compound & space group & case & method & remark & calculated band gap [eV] & measured \\
\hline
ordered Na0.5Li0.5Ca2SbO & I4/mmm & - & HSE06 hybrid DFT & - & 1.1 & - \\
CdZn2TeIBr3 & P3m1 & - & HSE06 hybrid DFT & without spin-orbit coupling & 0.0 & - \\
Fe3Rh2TeSe12 & P2_1/m & spin-paired calculation & r2SCAN meta-GGA & - & 0.3 & - \\
Zr2CO & R-3m & - & r2SCAN meta-GGA & - & 0.0 & - \\
PrScO3 (praseodymium scandate) & Pnma & - & HSE06 hybrid DFT & 4f levels left out & 6.1 & band gap 4.74 eV \\
Pb3GeTe4 & I-43m & - & HSE06 hybrid DFT & - & 1.2 & - \\
HgSi2O5 & P2_1/c & - & r2SCAN0 & - & 6.4 & - \\
CoSbTe & Pca2_1 & - & HSE06 hybrid DFT & - & 0.7 & - \\
MgSb2Te2Se2 & R-3m & - & HSE06 hybrid DFT & - & 0.7 & - \\
Ag7HgZrTa7O24 & R3 & - & r2SCANh & - & 3.0 & - \\
RuCO3 & R-3c & - & HSE06+D3 & - & 3.0 & - \\
Mg7In4 & P-6m2 & - & r2SCAN meta-GGA & - & 0.0 & - \\
Sb2S5 (diantimony pentasulfide) & P2_1 & - & r2SCAN+rVV10 & - & 1.8 & - \\
Ca6La6ScAl12Hf6SbO48 & R-3 & - & r2SCANh & - & 3.2 & - \\
Be2SeS & I-42d & - & HSE06 hybrid DFT & - & 3.7 & - \\
MgAl2Si4C6 & P-3m1 & - & DD-r2SCANH & - & 3.2 & - \\
LiYMgWN4 & Pc & - & DD-r2SCANH with spin-orbit coupling & - & 4.7 & - \\
ZnIn8Pb2 & P4/mmm & - & r2SCAN meta-GGA & - & 0.0 & - \\
LaSmO2Te & I4mm & - & HSE06 hybrid DFT & 4f levels left out & 2.4 & - \\
PtGeIrAsS2 & Pca2_1 & - & an optimally tuned hybrid with spin-orbit coupling & - & 1.8 & - \\
Tl2MgSnTe4 & I-42m & - & HSE06 hybrid DFT & - & 0.9 & - \\
Zn3FeSe4 & Pmm2 & - & HSE06 hybrid DFT & - & 2.5 & - \\
ordered Cs2Si2Te1.5Se3.5 & P2_13 & - & HSE06 hybrid DFT & - & 2.6 & - \\
famatinite-type In0.25Ga0.75N & - & - & DD-r2SCANH with spin-orbit coupling & - & 2.5 & In0.25Ga0.75N (alloy, wurtzite, P63mc): band gap 2.71 eV (film, spectroscopic ellipsometry) \\